According to SevenNet-0 (machine-learned potential), ZnSmSi [P4/nmm, tetragonal] has a volume per atom of 20.3 Å3/atom. At the PBE+D3(BJ) level, Al₆C₃As₂ [R3̄m, rhombohedral] shows a theoretical electronic band gap of 0.00 eV. According to PBEsol, InBiPbTe₄ [I4̄m2, tetragonal] has a ΔEf of -0.13 eV/atom. According to SevenNet-0 (machine-learned potential), InSi₂TaO₈ [I4̄m2, tetragonal] has a ΔEf of -2.49 eV/atom. According to PBEsol, HgSr [Pm3̄m, cubic] has a theoretical electronic band gap of 0.00 eV. According to GW (G0W0@LDA), tetragonal TiPbO₃ (ε_biax = +1% in the (001) plane) has a theoretical electronic band gap of 3.15 eV. At the PBE level, Mn₂Sc₃Sb₃ [P6₃/mcm, hexagonal] shows a lattice parameter a of 8.238 Å and a lattice parameter c of 5.640 Å. According to HSE06@PBE, GaInSSe [R3m, rhombohedral] (ε_biax = +1.6% in the (0001) plane) has a theoretical smallest valence-to-conduction band gap at the same k-point of 0.897 eV. At the r²SCAN level, SnZrPb₂O₆ [Pmm2, orthorhombic] (using the Pb₂TiSnO₆ cell parameters) shows a theoretical electronic band gap of 2.83 eV. At the PBE+D3(BJ) level, Sb₂Te₃ [R3̄m, rhombohedral] (ε_biax = -1.5% in the (0001) plane) shows a lattice parameter a of 4.208 Å, a lattice parameter c of 30.36 Å, a density ρ of 6.702 g/cm3, a nearest-neighbor distance averaged over all atoms of 3.021 Å, a minimum first-shell distance around Sb of 2.992 Å and a longest center-to-vertex distance in the Sb coordination polyhedron of 3.138 Å. Measurements on unstrained Sb2Te3 (R-3m) find a density of 6.44 g/cm³ (298 K). Measurements on unstrained Sb2Te3 (hexagonal, R-3m) find a = 4.25, c = 30.48 Å. According to PET-OMat-S (machine-learned potential), AlFeLa₂O₆ [I4/m, tetragonal] (remark: without LO-TO splitting) has a highest Γ-point phonon frequency of 653 cm⁻¹. At the r²SCAN level, Cd5S3Se2 [R3m] (remark: doubtful: it includes the strain energy of another functional's geometry) shows a ΔEf of -0.77 eV/atom. According to PBE, CuGd₂O₄ [I4/mmm, tetragonal] (+3% biaxial strain in (001), no Poisson relaxation) has a largest atomic spin magnetic moment of 6.772 μB, a total energy per atom referenced to zero strain of 27.38 meV atom⁻¹ and an average in-plane stress (tensile positive) of 10.84 GPa. At the MACE-MPA-0 (machine-learned potential) level, La2RuCuSb4 [P-4m2] (-1% biaxial strain in the (100) plane) shows a total energy per atom referenced to zero strain of 1.455 meV atom⁻¹ and an average in-plane stress (tensile positive) of -0.930 GPa. According to PBEsol, wurtzite AlSb [P63mc] (+1.5% biaxial strain in the (0001) plane) (remark: doubtful) has a mean electronic dielectric constant ε∞ of 11.96 and an orientationally averaged refractive index in the long-wavelength limit of 3.458. When unstrained AlSb (F-43m) is measured, the electronic permittivity is 10.2 (optical dielectric constant) and the refractive index is 3.3 (at 2000 nm, at 2 µm wavelength). At the LDA+SOC level, AuMn [Pm3̄m, cubic] ([001] axis strained uniaxially by +1%) shows a magnetic moment per atom of 0.00 Bohr magnetons per atom. At the HSE06 level, a two-dimensional structure of MoS₂ (remark: doubtful) shows a WF of 6.02 eV. At the PBE level, PtK₂SeS [Pmmm, orthorhombic] shows a lowest zone-center optical phonon frequency (negative if imaginary) of 33.46 cm⁻¹. According to PBE, a two-dimensional structure of BN has a CBM depth below vacuum of 1.15 eV. According to TPSS, Zn₃Hg₂CdO₆ [Cm, monoclinic] (ε_biax = +3% in the (100) plane) has a volume per atom of 14.9 Å3/atom. At the SevenNet-l3i5 (machine-learned potential) level, Zn₂AgAu [Fm3̄m, cubic] shows a lowest zone-center optical phonon frequency (negative if imaginary) of 82.11 cm⁻¹. At the PBEsol level, AgTa₃ [Pm3̄m, cubic] shows a near-Fermi-level density of states (DOS, window half-width ≈ 0.2 eV) of 1.157 states/eV per atom and a mean Fermi speed of 3.788 10⁵ m/s. According to PBE, Sn₄Se₅S₃ [Cm, monoclinic] ([100] axis strained uniaxially by -1%) has a longest center-to-vertex distance in the Sn coordination polyhedron of 2.751 Å and an average Poisson strain of 0.223 %. At the SCAN level, a two-dimensional structure of Ga₄Se₃S (biaxial strain ε∥ = -1%) shows a CBM depth below vacuum of 3.50 eV.